Computed values

Within DFT-LDA, SrGa2P2 in P63/mmc, No. 194 is found to have a V/N of 21.2 Å3/atom. Within PET-OMat-S (machine-learned potential), gold in Fm-3m, No. 225 is found to have a V/N of 17.9 Å3/atom. Measurements on Au (Fm-3m) find a volume of 16.88 Å³/atom (293 K, diffraction). Ag3PS4 in Pmn21 (+1.5% biaxial strain in the (001) plane) was studied in DFT (PBEsol), where its V/N equals 20.9 Å3/atom. Experiment gives unstrained Ag3PS4 (Pmn21) a volume of 21.32 Å³/atom (diffraction). Within hybrid DFT (HSE06), MgCdPt2In2 in P-4m2, No. 115 is found to have a V/N of 21.5 Å3/atom. ordered BeTe0.75Se0.25 in Amm2, No. 38 was studied in GFN1-xTB (tight binding), where its V/N equals 21.5 Å3/atom. Zr3S2Se4 in P3m1, No. 156 was studied in r2SCAN+rVV10, where its V/N equals 24.7 Å3/atom. MgInGa4O8 in F-43m, No. 216 was studied in MS-PBEl, where its V/N equals 11.5 Å3/atom. Within DFT (r2SCAN), GeSiN2O in Cm, No. 8 is found to have a V/N of 12.8 Å3/atom.